First-principles data

compound, symmetry, system, functional, remark, result, experimental value
Al2PAs, P3m1, "point defect Sn_Al (site 5 of 8), 1 in every 32 substituted", DFT-r2SCAN, -, lattice parameter along the a axis 3.951 Å; cell length c 25.91 Å; ⟨d⟩ from the doped site to its 4 NNs 2.598 Å; lattice volume change on a per-atom basis 0.891 %, -
delafossite CuCoO2, R-3m, -, DFT-r2SCAN, -, average volume per atom 9.8 Å³ per atom, volume 10.05 Å³/atom (diffraction)
Al4PAs3, Pm, -, PBEsol+D3(BJ), -, computed widest gap in the density of states around E_F 1.626 eV; computed electronic gap between occupied and empty levels 1.626 eV, -
Mg-Ir-Sn compound MgIr2Sn2, -, "(10-10)-oriented film, around 12 Å in thickness, indices relative to the ordered structure's axes", DFT-HSE06, -, computed band gap E_g 0.00 eV, -
K2NaNbO4, I-4, "(100) surface, 5.7 Å film", HSE12s, doubtful: it includes the strain energy of another functional's geometry, surface energy γ 0.20 J/m^2, -
tin(IV) oxide, Fd-3m, "(001) slab, thickness t = 11.2 Å", DFT (LDA), -, electron affinity χ 5.61 eV, SnO2 (P42/mnm): electron affinity 4.8 eV
cesium sodium lithium bromide Cs2NaLi2Br5, C2/m, -, DFT-HSE06, doubtful: the cell and its end members may not have kept one structure, enthalpy of mixing ΔH_mix from the C2/m end members Cs2Li3Br5 and Cs2Na3Br5 -20.45 meV atom⁻¹, -
chromium gold gallium carbide Cr4AuGaC2, P-6m2, "(11-20) slab, thickness t = 5.7 Å", PBEsol+DMFT, -, largest long-lived d-shell local moment in the paramagnetic state 2.594 μB; largest instantaneous d-shell magnetic moment 3.080 μB, -